- B2 NbRu: DFT-r2SCAN volume 15.8 Å^3/atom [measured: volume 16.14 Å³/atom (diffraction)]
- Ba3Ge4 in Cmmm: DFT-r2SCAN volume 31.6 Å^3/atom [measured: volume 31.12 Å³/atom (diffraction)]
- trigonal Ca2MgS3 in P-3m1, no. 164: WC volume 20.8 Å^3/atom
- tetragonal Cu2PdAuSn2 in P4/nmm, no. 129: PET-OMat-S (machine-learned potential) volume 17.9 Å^3/atom